Calculated properties

compound	space group	system	method	remark	volume [Å³ per atom]	observed
LuIn3C3	P63/mmc, hexagonal	-	SG4	-	15.6	-
Bi2Sb2S3Te3	P2/m, monoclinic	-	r²SCAN+D3(BJ)	-	29.8	-
Zr3MoCo2Cu2	P4mm, tetragonal	-	DFT (r2SCAN)	-	15.7	-
ZrS	P63/mmc, hexagonal	-	DFT-LDA	-	16.8	ZrS (P4/nmm): volume 19.88 Å³/atom (diffraction)
Ta2WAl	P4/mmm, tetragonal	-	SCAN	-	16.4	-
MgSc2S4	Fd-3m, cubic	+1.5% uniaxial deformation along [001]	PET-MAD-S 1.6 (machine-learned potential)	-	21.7	unstrained MgSc2S4 (Fd-3m): volume 21.43 Å³/atom (diffraction)
C4H12Cl2CuN20	P4nc, tetragonal	-	SevenNet-l3i5+D3(BJ) (machine-learned potential)	-	10.0	volume 10.27 Å³/atom (294 K, diffraction)
CsCl-type TiAu	-	-	CHGNet 0.3.0 (machine-learned potential)	-	17.3	volume 17.23 Å³/atom (diffraction)
Ni9ZnP2	P4/mmm, tetragonal	-	DFT (PBEsol)	-	10.4	-
C20H14N4	P-1	at 1.5 GPa	rVV10	-	8.8	C20H14N4 (P-1) at ambient pressure: volume 10.10 Å³/atom (150 K, diffraction)
Zr4Ni5Au3Sn4	P-43m	-	DFT (r2SCAN)	-	17.1	-
RbUO3Cl	P21/m, monoclinic	+2% uniaxial deformation along [100]	DFT (PBEsol)	-	21.0	unstrained RbUO3Cl (P21/m): volume 20.88 Å³/atom (296 K, diffraction)
TaWZr2S8	P3m1, trigonal	-	HSE06+D3(BJ)	-	19.3	-
Ag3NO4	P-43m, cubic	-	MACE-MPA-0 (machine-learned potential)	-	13.6	-
Sc6S2Se2Te5	C2/m, monoclinic	-	rev-vdW-DF2	-	26.8	-
Al3BN4	R3m, rhombohedral	-	hybrid DFT (HSE06)	-	9.3	-
orthorhombic Ag3Sn	-	(100)-plane biaxial strain: -1%	DFT (r2SCAN)	-	18.7	unstrained Ag3Sn (Pmmn): volume 18.49 Å³/atom (diffraction)
NbV4Rh5	P4/mmm, tetragonal	+2.4% uniaxial deformation along [100]	DFT (PBEsol)	-	13.8	-
MgRhZn2O6	R3, rhombohedral	at 5 GPa	DFT (PBEsol)	-	10.0	-
MoPd4	I4/mmm	-	PBEsol+D3(BJ)-ATM	-	14.3	-
FeCo4Pd2Pt3	Pmm2, orthorhombic	at 15 GPa	SevenNet-l3i5 (machine-learned potential)	-	12.7	-
AuIn2SnBi	P3m1	+1.5% biaxial strain in the (0001) plane	PET-OMat-S (machine-learned potential)	-	28.7	-
Au2HgSiS3Se	Cm, monoclinic	-	PET-OMat-S (machine-learned potential)	doubtful: it relaxed to a cell whose proportions differ from the given one's by over 8%	25.9	-
LiZnCdGaSe4	I-4, tetragonal	-	hybrid DFT (HSE06)	-	24.7	-
BaSr2Ti3O9	P-3m1, trigonal	(0001)-plane biaxial strain: +2.4%	DFT (r2SCAN)	-	12.7	-
TiW	P4/mmm, tetragonal	-	MACE-MPA-0 (machine-learned potential)	-	15.9	-
gamma′-Ni3Al	Pm-3m	-2% biaxial strain in the (001) plane	EAM (force field)	-	10.8	-
Cr2Mn	C2/m	-1.5% biaxial strain in the (010) plane	MEAM (force field)	-	12.0	-
MnRh5Cu2	I4/mmm, tetragonal	(100)-plane biaxial strain: +0.8%	DFT (PBEsol)	-	12.9	-
NbMn2Ga	Fm-3m	spins ferromagnetic	DFT (PBEsol)	-	12.9	-
Hf2PtNi	P21/m, monoclinic	-	DFT (PBEsol)	-	17.0	-
A15 V3Sn	-	-2.4% uniaxial deformation along [111]	hybrid DFT (HSE06)	-	14.8	unstrained V3Sn (Pm-3n): volume 15.23 Å³/atom (diffraction)